Calculated properties

Crystal & Symmetry & Method & Volume [A^3/atom] & lab value \\
\hline
ZnSnBiSb & R3m & r²SCAN+rVV10 & 32.5 & - \\
Er3AsS2 & Immm & r²SCAN & 21.4 & - \\
LaFe₂Al₈ & Pbam & r²SCAN & 16.6 & - \\
Mg₃ZnGa₃ & C2/m & r²SCAN & 18.9 & - \\
Sc₂O₂Se & P3̄m1 & r²SCAN & 14.3 & - \\
Nd3NS3 & Pnma & r²SCAN+rVV10 & 22.9 & - \\
BaCu₂Se₂ & I4/mmm & r²SCAN & 21.5 & volume 21.52 Å³/atom (diffraction) \\
In₆Se₃S₂ & P2₁/m & r²SCAN+rVV10 & 28.6 & - \\